A15 Nb3Au
functional: r2SCAN+SOC
atomic volume: 17.7 Å³ per atom
measured: volume 17.56 Å³/atom (diffraction)

Ag2Al2Se3Te (space group No. 5), -2% biaxial strain in the (001) plane
functional: hybrid DFT (HSE06)
calculated bandgap energy: 2.26 eV